Computed values

2H-SiGe, biaxially strained by +1.6% in the (101̄0) plane by PET-OMat-S (machine-learned potential) (remark: without LO-TO splitting) => highest Γ-point phonon frequency 391 1/cm; vs lab value: Si0.5Ge0.5 (diamond-type random alloy, Fd-3m): highest zone-centre phonon = 490 cm⁻¹ (film, 300 K, Raman scattering)
SnSiO₄ (Cmmm), biaxially strained by +1% in the (001) plane by CHGNet 0.3.0 (machine-learned potential) (remark: without LO-TO splitting) => highest Γ-point phonon frequency 767 1/cm
indium gallium antimonide (InGaSb₂) (P3m1), uniaxial [112̄0] strain of -3% by PBEsol (remark: without LO-TO splitting) => highest Γ-point phonon frequency 209 1/cm
Sn₂SSe (R3̄m), biaxially strained by -2% in the (101̄0) plane by PBE (remark: without LO-TO splitting) => highest Γ-point phonon frequency 181 1/cm
strontium calcium palladium oxide (SrCa₂Pd₃O₆) (Cmmm) by MACE-MPA-0 (machine-learned potential) (remark: without LO-TO splitting) => highest Γ-point phonon frequency 579 1/cm
rutile SnO₂ (P4₂/mnm), biaxially strained by +1.5% in the (001) plane by PET-MAD-S 1.6 (machine-learned potential) (remark: without LO-TO splitting) => highest Γ-point phonon frequency 734 1/cm; vs lab value: unstrained SnO2 (rutile, P42/mnm): highest zone-centre phonon = 779.5 cm⁻¹ (powder, 80 K, Raman spectroscopy)
Al₂PAs (R3m) by PBE (remark: without LO-TO splitting) => highest Γ-point phonon frequency 408 1/cm
PTaO₄ (Cmmm) by PBEsol (remark: without LO-TO splitting) => highest Γ-point phonon frequency 811 1/cm
alpha-Zr by PBEsol (remark: without LO-TO splitting) => highest Γ-point phonon frequency 167 1/cm
scandium indium aluminum nitride (Sc₄InAl₃N₈) (C2/m) by PBE (remark: without LO-TO splitting) => highest Γ-point phonon frequency 680 1/cm
SnSi₃C₄ (Pmm2) by PBEsol (remark: without LO-TO splitting) => highest Γ-point phonon frequency 842 1/cm
magnesium antimonide (Mg₃Sb₂) (P3̄m1) by PBEsol (remark: without LO-TO splitting) => highest Γ-point phonon frequency 246 1/cm